First-principles data

Formula  Space group  Case  Method  Remark  Result  experiment
VBiAl2O6  R3  cell parameters taken from ScBiAl2O6  GGA-PBE  -  calculated band gap 0.00 eV  -
TiNbO4  I-4m2  (001) in-plane biaxial strain of -0.8%  GGA-PBEsol  -  electronic density of states near the Fermi level (within about 0.2 eV) 0.619 states/eV per atom; spin polarisation in the vicinity of the Fermi level 70.36 %; maximum local spin moment 0.349 μB  -
VSn2PtS8  -  two-dimensional (2D) nanosheet, ε_biax = -0.8% in plane  LDA  -  electron work function 6.02 eV  -
Ag2PbO2 (silver plumbite)  C2/c  -  WC  doubtful  harmonic mean of the directional hole effective masses 1.046 m_0  -
sodium sulphate-V  -  (001) in-plane biaxial strain of +3%  MACE-MPA-0+D3(BJ) (machine-learned potential)  -  E_strain 6.296 meV/atom; average in-plane stress (σ_xx + σ_yy)/2 (tensile > 0) 2.414 GPa  -
GeSc2Te4  I-4m2  -  GGA-PBE  -  volume 29.4 Å³/atom  -
TaNbO5  Pm  -  PET-MAD-S 1.6+D3(BJ) (machine-learned potential)  -  volume 13.7 Å³/atom  -
NaCl-type aluminum arsenide  -  -  GGA-PBE  -  volume 18.7 Å³/atom  AlAs (F-43m): volume 22.67 Å³/atom (diffraction)
WMoS3Se  P3m1  [0001] axis strained uniaxially by -4.5%  HSE06@PBE  -  calculated band gap 0.94 eV  -
Ce4AuPdCu2  Pmmm  -  PET-OMat-S (machine-learned potential)  -  volume 21.4 Å³/atom  -
Cs2CuAlBr6  Fm-3m  -  r²SCAN  doubtful  harmonic mean of the directional hole effective masses 1.164 m_0  -
RuAs2 (ruthenium diarsenide)  Pnnm  cell parameters taken from FeAs2  GGA-PBEsol  -  K_0 289 GPa  -
inverse spinel ferroferric oxide  -  -  CHGNet 0.3.0 (machine-learned potential)  not the ground state  volume 11.1 Å³/atom  volume 10.54 Å³/atom (12 K, diffraction)
Ni7Ru  Im-3m  cell parameters taken from Fe7Ru  GGA-PBEsol  -  electronic density of states near the Fermi level (within about 0.2 eV) 1.765 states/eV per atom; spin polarisation in the vicinity of the Fermi level -38.76 %; maximum local spin moment 1.005 μB  -
Cd4SSeTe2  Pm  -  LDA  -  volume 29.2 Å³/atom  -
Pb2FeTaO6 (lead iron tantalate)  P4/mmm  -  GGA-PBE  not the ground state  electronic density of states near the Fermi level (within about 0.2 eV) 0.268 states/eV per atom; spin polarisation in the vicinity of the Fermi level -51.85 %; maximum local spin moment 3.486 μB  Pb2FeTaO6 (alloy, R3m): ordered moment 3.08 μB (for Fe, 10 K, neutron powder diffraction)
ordered Zr0.25Ti0.75O2  P-4m2  under 4 GPa pressure  GGA-PBE  -  a-axis length 3.843 Å; unit-cell edge length c 9.860 Å; mass per unit volume 4.137 g/cm³; average distance from each atom to its closest neighbor 1.968 Å; minimum first-shell distance around Ti 1.954 Å; longest center-to-vertex distance in the Ti coordination polyhedron 1.997 Å  -
Zr3SnS8  -  sheet  AM05  -  electron work function 6.42 eV  -
ordered Mg0.5Zn0.5O  P3m1  (0001) in-plane biaxial strain of -2%  LAK  -  E_strain 7.531 meV/atom; average in-plane stress (σ_xx + σ_yy)/2 (tensile > 0) -5.083 GPa  -
LiZnC12  P6/mmm  -  GFN1-xTB (tight binding)  -  K_0 117 GPa  -
Pd3Nb2Te8  Pbam  -  r²SCAN  doubtful: the gap is so narrow that the bands may be inverted  harmonic mean of the directional hole effective masses 0.546 m_0  -
ordered AlAs0.5Sb0.5  P4/mmm  -  GGA-PBEsol  -  volume 20.8 Å³/atom  -
NdS  Fm-3m  -  GGA-PBE  -  electronic density of states near the Fermi level (within about 0.2 eV) 1.850 states/eV per atom; mean carrier speed at the Fermi energy 1.268 10⁵ m/s; spin polarisation in the vicinity of the Fermi level 84.89 %; maximum local spin moment 3.199 μB  -
ordered SnTe1.5S0.5  R-3m  -  MACE-MPA-0 (machine-learned potential)  -  volume 31.5 Å³/atom  -